Computed values

Within r2SCAN meta-GGA, HP3-SiS₂ ((110) biaxial strain, ε = +1.6%) (remark: without LO-TO splitting) is found to have a highest phonon wavenumber at q = 0 (without LO–TO splitting) of 542 1/cm. In experiments on unstrained SiS2 (bulk chain structure of edge-sharing tetrahedra, Ibam), the highest zone-centre phonon is 630 cm⁻¹ (Raman).